Cs2NpBr6 (Fm-3m): theory against experiment

Lattice constant a
- calculated, DFT-PBEsol: 10.96 Å
- measured: 11.082 Å (diffraction)

Formation energy
- calculated, r2SCAN+U: -1.923 eV/atom
- calculated, r2SCAN+rVV10: -1.94 eV/atom
- calculated, DFT-PBEsol: -1.659 eV/atom
- calculated, MACE-MPA-0+D3(BJ) (machine-learned potential): -1.821 eV/atom
- measured: -1682 kJ/mol, or -1.937 eV/atom (formation enthalpy, 298.15 K, selected value of the NEA critical review)
- measured: -1682.3 kJ/mol, or -1.9373 eV/atom (formation enthalpy, 298.15 K)